First-principles data

Within r2SCAN+SOC, In2Mg (#189) is found to have a volume of 24.3 Å³ per atom. Within r2SCAN+rVV10, L12 Ir3Ti (pressurized to 5 GPa) is found to have a volume of 14.1 Å³ per atom. Measurements on Ir3Ti (Pm-3m) at ambient pressure find a volume of 14.36 Å³/atom (diffraction). ordered CdSe0.5Te0.5 (#31) was studied in TPSS, where its volume equals 32.8 Å³ per atom. Within HSE06, Ir2Fe (#164) is found to have a volume of 13.7 Å³ per atom.